* NiAs-type MnSe, +1% isotropic strain within the (0001) plane: SevenNet-l3i5 (machine-learned potential) volume 19.4 Å³/atom; vs experiment: unstrained MnSe (P63mc): volume = 24.70 Å³/atom (diffraction)
* hexagonal AlVO4 (space group P6_3mc, no. 186): GGA-PBEsol volume 21.1 Å³/atom
* hexagonal MoReS2Se2 (space group P-6m2, no. 187): PBE+D3(BJ) volume 18.6 Å³/atom
* orthorhombic SiO2 (space group Pna2_1, no. 33): PET-OMat-S (machine-learned potential) volume 15.5 Å³/atom; vs experiment: SiO2 (P3221): volume = 13.03 Å³/atom (diffraction)
* rhombohedral Al2PSb (space group R-3m, no. 166): BLYP volume 21.2 Å³/atom
* tetragonal Ba2ZrTiO6 (space group P4mm, no. 99), -3% isotropic strain within the (001) plane: PET-MAD-S 1.6 (machine-learned potential) volume 13.5 Å³/atom
* orthorhombic AlB3N4 (space group Pmm2, no. 25), pressurized to 3 GPa: MACE-MPA-0+D3(BJ) (machine-learned potential) volume 9.4 Å³/atom
* monoclinic Sn3GeSi2N8 (space group Pm, no. 6), -1.6% isotropic strain within the (010) plane: SevenNet-0 (machine-learned potential) volume 13.8 Å³/atom